First-principles data

Na2Te (Fm-3m) by DFT (r2SCAN) → electron effective mass 0.24 m_e
NaNGeO (R3m) by DFT (r2SCAN) → electron effective mass 0.37 m_e
zinc-blende CdSe (F-43m), +2.4% biaxial strain parallel to (111), zero out-of-plane strain by DFT (LDA) → electron effective mass 0.04 m_e [experiment: CdSe (F-43m): electron mass = 0.119 m_e (film, doped, 10.5 nm, 4.2 K, cyclotron resonance)]
wurtzite CdS by SCAN → electron effective mass 0.15 m_e [experiment: electron mass = 0.2 m_e (0 K)]